First-principles data

| formula | space group | case | theory | remark | theoretical direct band gap [eV] | observed |
|---|---|---|---|---|---|---|
| wurtzite BN | - | biaxially strained by +1.5% in the (0001) plane | WC | - | 7.935 | BN (hexagonal (layered), P63/mmc): smallest direct gap = 6.42 eV (film, 300 K, photocurrent excitation spectroscopy) |
| Ga2SeTe3Tl2 | No. 42 | [100] axis strained by +1.5%, remaining dimensions unchanged | HSE06@PBE | - | 0.678 | - |
| Ge3S4Sn | No. 6 | - | GW (G0W0 from PBE) | doubtful: the gap is so narrow that the bands may be crossed or inverted | 0.117 | Ge0.75Sn0.25S (Pnma): smallest direct gap = 1.43 eV (nanostructure, diffuse reflectance) |
| TiGeO4 | Cmmm | - | HSE03 | - | 2.649 | - |